First-principles data

Calculations on ordered Sc0.5Al0.5N (space group C2/m) with r2SCAN meta-GGA yield a mean distance from the Sc site to its 4 nearest neighbours of 2.127 Å.
Calculations on CdTi5 (space group P-6m2) (at 10 gigapascals) with MACE-MPA-0 (machine-learned potential) yield a lowest optical phonon at the zone centre (negative if imaginary) of 54.14 cm⁻¹.
With DFT-LDA, we obtain for Y2TeSeH2 (space group P-6m2) a formation energy of -1.5 eV/atom.
With r2SCAN meta-GGA, we obtain for Ca2ZnTe2S (space group Immm) (remark: without LO-TO splitting) a highest zone-center phonon of 263 cm-1.
Calculations on TaTiSi4 (space group Cm) with MS2 yield a calculated band gap of 0.0 eV.
With r2SCAN meta-GGA, we obtain for hexagonal Ni3Sn (uniaxial [1-100] strain of +1.2%) a calculated band gap of 0.0 eV. As measured, unstrained Ni3Sn (P63/mmc) has a band gap of 0 eV (metallic, no gap).
Calculations on SrPd2SiSb (space group I4mm) with HSE12 yield a lowest optical phonon at the zone centre (negative if imaginary) of 44.96 cm⁻¹.
With DFT (PBEsol), we obtain for SnSe2 (space group I4/mcm) (remark: without LO-TO splitting) a highest zone-center phonon of 247 cm-1.
With r2SCAN meta-GGA, we obtain for Nb3VPt6Zn2 (space group I4mm) a volume of 15 Å³/atom.
With HSE06 hybrid DFT, we obtain for Y2PdAg (space group P4/mmm) ((110) plane strained biaxially by -1%) a lowest optical phonon at the zone centre (negative if imaginary) of 80.10 cm⁻¹.
Calculations on WTi2SiC4 (space group P3m1) with DFT (PBEsol) yield a formation energy of 0.1 eV/atom.
Calculations on Ir5RhSi4 (space group C2/m) ((001) plane strained biaxially by +2.4%) with PET-OMat-S (machine-learned potential) (remark: without LO-TO splitting) yield a highest zone-center phonon of 441 cm-1.
With LDA+SOC, we obtain for Hf2SiB6 (space group P6/mmm) a density of states within about 0.2 eV of the Fermi level of 0.201 states/eV per atom.
Calculations on HfZr2SiC4 (space group P3m1) with HSE06 hybrid DFT yield a calculated band gap of 1.4 eV.
With DFT (PBEsol), we obtain for SrZnC2O6 (space group R-3) an elastic Debye temperature of 418.5 K.
Calculations on In4S3SeTe2 (space group R3m) with r2SCAN+D3(BJ) yield a formation energy of -0.6 eV/atom.